Formula  Space group  System  Method  Remark  Result  experiment
Cs2GaF5  P4/mmm  -  HISS  without LO-TO splitting  highest Γ-point phonon frequency 525 1/cm  -
intermetallic VMo$_{2}$W$_{3}$  P4/mmm  -  HSE06  -  second-order elastic constant C$_{33}$ 527.7 GPa; second-order elastic constant C$_{44}$ 106.4 GPa; VRH Poisson's ratio 0.305; polycrystalline longitudinal sound velocity 5.724 km/s; transverse elastic wave velocity in the polycrystal 3.033 km/s; Debye temperature derived from elastic moduli 407.5 K  -
Mg3CdTeS3  R3m  +0.5% uniaxial strain along [11-20]  r²SCAN50  -  computed energy band gap 4.82 eV  -
Cu$_{2}$SiO$_{4}$  I$\bar{4}$2d  +1.6% isotropic strain within the (001) plane  HSE06  -  magnetic moment per atom 0.29 μB/atom  -
In3AlAs2P2  Cmm2  -  PET-OMAD-S (machine-learned potential)  -  frequency of the highest optical mode at Γ in the computed cell 382.0 1/cm  -
Mg$_{3}$In$_{2}$O$_{6}$ (magnesium indium oxide)  R3m  -  PBEsol+D3(BJ)  -  cell volume per atom 12.5 Å^3/atom  -
intermetallic TaW$_{3}$Mo$_{4}$  Pmmm  +0.75% isotropic strain within the (100) plane  r2SCAN  doubtful  ΔE vs. the undeformed cell 3.344 meV per atom  -
chalcopyrite-type zinc tin antimonide  -  (110)-plane biaxial strain: +1.5%, cell clamped out of plane  GAM  without LO-TO splitting  highest Γ-point phonon frequency 162 1/cm  -
CaAuSi$_{3}$ (calcium gold silicide)  I4mm  -  r2SCAN  -  density 5.776 g/cm3; average distance from each atom to its closest neighbor 2.616 angstrom; lattice parameter a 4.318 angstrom; lattice parameter c 9.906 angstrom; Au-site bond length averaged over the 5 nearest neighbours 2.497 angstrom  -
intermetallic IrAgCuAl  F$\bar{4}$3m  -  HISS  -  computed energy band gap 0.00 eV  -
Au2GeSb  R3m  -  r2SCAN  -  cell volume per atom 21.8 Å^3/atom  -
ZrAs (zirconium monoarsenide)  R3m  -  HSE06  -  computed energy band gap 0.00 eV  ZrAs (P63/mmc): band gap = 0 eV (metallic, no gap)
SiP (silicon phosphide)  R3m  -  r²SCAN+D3(BJ)  -  energy relative to the R$\bar{3}$m phase 0.41 meV per atom  -
Cu2VTeS3  Cm  -  mBEEF  -  mean density of states in a window of roughly ±0.2 eV centred on E$_{F}$ 0.551 states/eV per atom  -
BaPdCuSi (barium palladium copper silicide)  R3m  -  HISS+SOC  -  computed energy band gap 0.00 eV  -
RuPtAl2  P4/mmm  -  vdW-DF  -  computed energy band gap 0.00 eV  -